DFT results

Measurements on Sn (Fd-3m) find a volume of 34.19 Å³/atom (diffraction). When diamond cubic Sn is calculated with GFN1-xTB (tight binding), the mean atomic volume is 34.4 Å³ per atom.